First-principles data

* Cu6SbAsS8 (Pm, No. 6), (100)-plane biaxial strain: +2.4%: PET-OMAD-S (machine-learned potential) V/N 18.9 A^3/atom
* GeSi2N4 (P2_1/m, No. 11), (010)-plane biaxial strain: -1%: PET-OMat-S (machine-learned potential) V/N 11.1 A^3/atom
* Sn5S2SeTe2 (I4mm, No. 107): PET-OMat-S (machine-learned potential) V/N 29.5 A^3/atom
* sulfur (S) (Pbam, No. 55), -1% strain applied along the [001] axis: PBE+D3(BJ) V/N 20.5 A^3/atom; vs experimental value: unstrained S (Fddd): volume = 25.76 Å³/atom (298 K, diffraction)
* Cd2HgZn3Te6 (P3m1): DFT-PBEsol V/N 31.1 A^3/atom
* cotunnite hafnium oxide, pressure: 4.5 GPa: DFT-PBE V/N 9.8 A^3/atom; vs experimental value: HfO2 (P21/c) at ambient pressure: volume = 11.53 Å³/atom (diffraction)
* scandium tantalate (ScTaO4) (P-4m2, No. 115): SevenNet-0 (machine-learned potential) V/N 10.7 A^3/atom
* Pb2ZrRuO6 (R3m), at 8 GPa: MACE-MPA-0 (machine-learned potential) (remark: doubtful) V/N 13.1 A^3/atom
* ordered Al0.5Ga0.5As (Pm, No. 6): SevenNet-l3i5 (machine-learned potential) V/N 23.7 A^3/atom
* Li3Cr2Zn3 (P4mm, No. 99), (001)-plane biaxial strain: +1%: DFT-PBE V/N 15.9 A^3/atom
* δ-Pd2Al3: DFT-PBEsol V/N 15.8 A^3/atom
* ordered Mg0.75Zn0.25Te (Cmmm, No. 65), -1.5% strain applied along the [001] axis: PET-OMAD-S (machine-learned potential) V/N 24.9 A^3/atom
* Si3GeO8 (Pmmm): DFT-r2SCAN V/N 8.2 A^3/atom
* PdNi2 (P-3m1, No. 164): PET-OMat-S (machine-learned potential) V/N 12.5 A^3/atom
* RuNiGe4 (R-3m, No. 166), (10-10)-plane biaxial strain: +2%: DFT-PBEsol V/N 16.1 A^3/atom
* AuNiO2 (P-4m2), +2.4% uniaxial strain along [110]: PET-OMat-S (machine-learned potential) V/N 13.0 A^3/atom